DFT results

Tl2CeP2S7 in P21/c, No. 14; r2SCAN+rVV10; saturation magnetisation μ_0M_s 0.039 T
Na3AgU2Se6 in C2/m; r2SCAN+rVV10; saturation magnetisation μ_0M_s 0.15 T; spin polarisation at the Fermi level 100 %
Ce7IrBr12 in R-3, No. 148; r2SCAN+U; saturation magnetisation μ_0M_s 0.062 T; spin polarisation at the Fermi level 9 %
MnInCr4S8 in F-43m; r²SCAN; saturation magnetisation μ_0M_s 0.34 T; spin polarisation at the Fermi level 85 %
Cs2AcF6 in P-62m, No. 189; r²SCAN; saturation magnetisation μ_0M_s 0.062 T; spin polarisation at the Fermi level -100 %
PdNb3S6 in R-3, No. 148; r²SCAN; saturation magnetisation μ_0M_s 0.020 T; spin polarisation at the Fermi level 2 %
FrAmW2O8 in P-1, No. 2; r2SCAN+U; saturation magnetisation μ_0M_s 0.40 T
Cu4MnS4 in I-42m; r²SCAN; saturation magnetisation μ_0M_s 0.23 T; spin polarisation at the Fermi level 100 %
MgV3O(PO4)3 in P21, No. 4; r2SCAN+U; saturation magnetisation μ_0M_s 0.29 T
CrNi2Pt3 in Cmmm, No. 65; r²SCAN; saturation magnetisation μ_0M_s 0.22 T; spin polarisation at the Fermi level -38 %
MnPt5P in P4/mmm, No. 123; r²SCAN; saturation magnetisation μ_0M_s 0.52 T; spin polarisation at the Fermi level 19 % [experimental value: saturation moment per atom = 0.6414 μB (layered tetragonal, single crystal, in a saturating field, 2 K, magnetisation)]
Cr13Mn3 in Amm2; r²SCAN; saturation magnetisation μ_0M_s 0.045 T; spin polarisation at the Fermi level 12 %
alpha-Tl4CrI6; r2SCAN+U+rVV10; saturation magnetisation μ_0M_s 0.12 T
C26H24CoN2O12 in P-1; r2SCAN+rVV10; saturation magnetisation μ_0M_s 0.056 T
GdBiBr6 in C2, No. 5; r2SCAN+rVV10; saturation magnetisation μ_0M_s 0.29 T
In3NpCl6 in P21/c; r2SCAN+U; saturation magnetisation μ_0M_s 0.14 T